Simulation summary

CoNiSi4 [R-3m], +2% biaxial strain in the (10-10) plane / GFN1-xTB (tight binding) / atomic volume 14.5 A^3/atom
BeH2 (beryllium hydride) [P3121] / GGA-PBE / atomic volume 7.8 A^3/atom [experimental value: BeH2 (Ibam): volume 8.09 Å³/atom (diffraction)]
Cs2O6IBr [Cm], -3% biaxial strain in the (001) plane / GGA-PBEsol / atomic volume 19.0 A^3/atom
Ga3AlSb4 [P3m1] / PBE+D3 / atomic volume 29.9 A^3/atom